How well do first-principles methods describe CH7N3O4S (P21/c)?

Volume: calculated: r2SCAN+rVV10 8.68 Å³/atom | expt.: 9.35 Å³/atom (diffraction)